Calculated properties

| Formula | Space group | System | measured | Theory | Remark | Volume [Å³ per atom] |
|---|---|---|---|---|---|---|
| Fe4GeSi3 | R3 | +1% biaxial strain in the (0001) plane | - | MACE-MPA-0 (machine-learned potential) | - | 11.4 |
| Mn6Pb5Y3 | No. 71 | - | - | DFT (PBE) | - | 21.4 |
| In2O6SnZn | No. 187 | - | - | DFT (PBE) | - | 13.3 |
| OsSnTe | No. 31 | - | - | DFT (PBEsol) | - | 21.7 |
| Cd3MgTe6Zn2 | No. 156 | ε_biax = +1% in the (0001) plane | - | DFT (PBEsol) | - | 32.4 |
| NaOTl | No. 129 | - | - | MACE-MPA-0 (machine-learned potential) | doubtful | 21.6 |
| ordered Ta0.25Nb0.75As0.5P0.5 | No. 8 | ε_biax = +1% in the (001) plane | - | DFT (PBEsol) | - | 16.5 |
| ordered Hf0.25Zr0.75O2 | No. 38 | ε_biax = -1% in the (001) plane | - | PET-OMat-S+D3(BJ) (machine-learned potential) | - | 11.1 |
| W3MoSe8 | P-6m2 | +1% biaxial strain in the (0001) plane | - | PBE+D3(BJ) | - | 20.2 |
| Ca2SbSn | No. 38 | - | - | MACE-MPA-0 (machine-learned potential) | - | 30.0 |
| NbWMo3 | Fmm2 | -1% biaxial strain in the (001) plane | - | revPBE | - | 16.3 |
| ordered In0.25Ga0.75Te | No. 156 | ε_biax = +3% in the (0001) plane | - | MACE-MPA-0+D3(BJ) (machine-learned potential) | - | 31.9 |
| BaMn3Sn6 | No. 63 | - | - | DFT (PBE) | - | 23.9 |
| silica | No. 180 | ε_biax = -1.5% in the (11-20) plane | unstrained SiO2 (P6222): volume 13.23 Å³/atom (diffraction) | DFT (PBEsol) | - | 13.6 |
| barium iron tantalate | No. 123 | pressurized to 9 GPa | - | DFT (PBEsol) | - | 12.3 |
| Cs2N2SeZn3 | No. 191 | - | - | DFT (PBE) | - | 30.6 |